{"compound": "aluminum vanadate", "space_group": "I-4m2", "system": "biaxially strained by +1% in the (100) plane", "method": "PW91", "mean atomic volume [Å³ per atom]": 11}
{"compound": "Cr3NbC4", "space_group": "C2/m", "system": "ferromagnetic", "method": "PBE", "net magnetization [Bohr magnetons per atom]": 0.5}
{"compound": "InAlSb2", "space_group": "P3m1", "method": "LDA", "calculated band-gap energy [eV]": 0.5}
{"compound": "SbPbAsO6", "space_group": "P312", "method": "PBE", "heat of formation [eV per atom]": -1.3}
{"compound": "Pb6SeTe5", "space_group": "C2/m", "system": "+1.2% biaxial strain in the (100) plane", "method": "GFN1-xTB (tight binding)", "E(ε) − E(0) [meV atom⁻¹]": 1.968, "mean in-plane stress σ∥ (positive = tensile) [GPa]": 0.898}
{"compound": "MoWS2Se2", "space_group": "P-6m2", "system": "biaxially strained by +1.5% in the (0001) plane", "method": "LDA", "calculated band-gap energy [eV]": 0.3, "experiment": "MoWS2Se2 (alloy, P63/mmc): optical gap = 1.74 eV (nanostructure, UV-Vis absorbance)"}
{"compound": "Al6Ni2Co", "space_group": "P-3m1", "method": "PBE", "heat of formation [eV per atom]": -0.4}
{"compound": "RuTiZrSr3O9", "space_group": "P3m1", "system": "-1.6% [0001] uniaxial strain", "method": "HSE06", "remark": "doubtful: the run may have ended in a false, metastable or unconverged electronic or spin state", "highest spin magnetic moment among all atomic sites [Bohr magnetons]": 1.157}
{"compound": "ordered GeS0.5Se0.5", "space_group": "Pmn21", "system": "biaxially strained by +2.4% in the (010) plane", "method": "TASK", "calculated band-gap energy [eV]": 1.9, "experiment": "unstrained GeS0.5Se0.5 (alloy, Pnma): band gap = 1.28 eV (optical absorption)"}
{"compound": "AlB4N3P2", "space_group": "Cm", "method": "r2SCAN+D3(BJ)", "CBM effective mass [m₀]": 0.52}
{"compound": "SnMg2Br6", "system": "two-dimensional crystal", "method": "PBE", "E_vac − E_VBM [eV]": 6.4}
{"compound": "hexagonal potassium antimonide", "system": "under 4 GPa", "method": "PBE", "CBM effective mass [m₀]": 0.17}
{"compound": "Re2NbMo", "space_group": "C2/m", "method": "PBEsol", "DOS within ~0.2 eV of EF [states/eV per atom]": 0.740, "mean Fermi velocity ⟨vF⟩ [10⁵ m/s]": 6.247}
{"compound": "AlB2-type ScB2", "space_group": "P6/mmm", "system": "-1% uniaxial strain along [1-100]", "method": "MACE-MPA-0 (machine-learned potential)", "mean atomic volume [Å³ per atom]": 10, "experiment": "unstrained ScB2 (P6/mmm): volume = 10.08 Å³/atom (diffraction)"}
{"compound": "L12 GaPt3", "space_group": "Pm-3m", "method": "PBE", "electronic density of states at the Fermi level N(EF) [states/eV per atom]": 0.754, "mean Fermi velocity ⟨vF⟩ [10⁵ m/s]": 3.265}
{"compound": "Mo2VTaP4", "space_group": "Pmm2", "method": "PBEsol", "calculated band-gap energy [eV]": 0.0}